First-principles data

crystal, space group, case, method, remark, result, lab value
PtNi₃Al₄, "P4/mmm, tetragonal", "neutral Pt on the Al site (13-fold site), 32-atom cell, chemical potentials of the pure elements", r2SCAN, -, formation energy 0.9 eV, -
lead telluride(010) surface, "P6₃/mmc, hexagonal", 11.6 Å thick film, revTPSS, -, valence band maximum below the vacuum level 4.7 eV, PbTe (Fm-3m): ionisation energy 4.9 eV (photoemission threshold)
Hf₂TiSnS₈, "Cm, monoclinic", "two-dimensional (2D) nanosheet, 2L", PBE+D3(BJ), -, electron effective mass 0.35 m₀, -
Nb₃MoS₈, "Cm, monoclinic", -, rev-vdW-DF2, -, E_form -1.2 eV atom⁻¹, -
In₂AlP₂Sb, "P3̄m1, trigonal", -, PBEsol, without LO-TO splitting, highest optical phonon frequency at Γ 275 1/cm, -
Ge2Bi3SbTe8, Pm, "sheet, 1 layer", HSE06@PBE, -, conduction band minimum below the vacuum level 4.0 eV, -
LaYNb₂O₈, "C2, monoclinic", -, r2SCANh, -, calculated widest band gap in the vicinity of the Fermi level 5.029 eV; calculated energy gap between occupied and unoccupied states 5.029 eV, -
PtNiZn₂, -, "(110) thin film, t_film ≈ 9 Å, surface ∥ parent {101}_tet", r2SCAN, -, electron work function 4.9 eV, -
AlBN₂(112̄0) surface, "P3m1, trigonal", 8.6 Å thick film, HSE06, -, calculated min. direct gap 3.850 eV, -
TiZrSnSiO₈, "P1̄, triclinic", -, rigid-ion Morse (force field), -, Voigt–Reuss–Hill shear modulus 122.2 GPa; Young's modulus (Voigt–Reuss–Hill average) 315.5 GPa; frequency of the highest optical mode at Γ in the computed cell 930.9 1/cm; Poisson's ratio (Voigt–Reuss–Hill average) 0.291; longitudinal wave speed cL in a polycrystal 8.855 km/s; isotropic aggregate VS 4.808 km/s, -
ScAlSb2, R3m, -, PBE, -, harmonic average of the effective mass of holes over crystal directions 0.368 m₀; Voigt–Reuss–Hill shear modulus 9.05 GPa; Young's modulus (Voigt–Reuss–Hill average) 25.36 GPa; elastic modulus C11 60.40 GPa; elastic modulus C12 29.40 GPa, -
GaAlN₂, "P3m1, trigonal", "neutral Al on the Ga site (site 2 of 2), 32-atom cell, chemical potentials of the pure elements", PET-OMat-S+D3(BJ) (machine-learned potential), -, formation energy -1.9 eV, -
Cs₄HfZrI₁₂, "R3̄m, rhombohedral", -, HSE06@PBE, -, calculated E_gap 3.0 eV, -
CdHg₄S₅, "I4̄m2, tetragonal", "neutral Cd self-interstitial, 30-atom simulation cell", PBEsol, -, largest displacement of a host atom 1.890 angstrom, -
C₃Si(112̄0) surface, "R3m, rhombohedral", 5.7 Å thick film, PBE, -, conduction band minimum below the vacuum level 4.6 eV, -
B20 NiSi, P213, "(110) surface, 9.5 Å film", PBE, doubtful: it includes the strain energy of another functional's geometry, surface formation energy 0.9 J m-2, -
Ga₃PO₇, "R3m, rhombohedral", -, GFN1-xTB (tight binding), -, cell volume per atom 12 A^3/atom, "volume 11.06 Å³/atom (293 K, diffraction)"
Al₂BAs₃, "P3m1, trigonal", "substitutional Ge impurity at the B site (site 2 of 2), 1-in-6 replacement", r2SCANh, "doubtful: the step to a band edge, which was taken from another method's bands, may not hold here", calculated energy gap between occupied and unoccupied states 0.000 eV, -
Co₂Pd(112̄0) surface, "P3̄m1, trigonal", 6.4 Å thick film, PBEsol, doubtful: it includes the strain energy of another functional's geometry, surface formation energy 2.2 J m-2, -
Y₂GeI₂, "R3̄m, rhombohedral", "neutral I self-interstitial, 35-atom cell, chemical potentials of the pure elements", PBE+D3(BJ), doubtful, formation energy 1.5 eV, -
Ti3VSi2Ge2, Pmmm, "Al substituting for Ge, under -1.6% of biaxial strain in the (001) plane (on the ordered crystal's own axes), 25% Al", PBE, -, lattice parameter along the a axis 3.532 angstrom; length of lattice vector b 4.399 angstrom; c lattice constant 7.697 angstrom; mean dopant–neighbour distance over the 12 closest atoms 2.788 angstrom; change in average atomic volume 0.809 %, -
HfTi3O8, Cm, -, PBE, -, lattice parameter along the a axis 10.65 angstrom; length of lattice vector b 3.873 angstrom; c lattice constant 7.711 angstrom; β (conventional cell) 111.0 degrees, -
rock salt zirconium nitride, -, -, r2SCAN, -, bulk modulus 264 GPa, bulk modulus 248 GPa
CdZnSe₂(112̄0) surface, "P3m1, trigonal", 6.1 Å thick film, HSE06@PBE, -, calculated E_gap 2.9 eV, "bulk CdZnSe2 (alloy, F-43m): band gap 2.1 eV (experimental value quoted from Adachi's 2009 compilation)"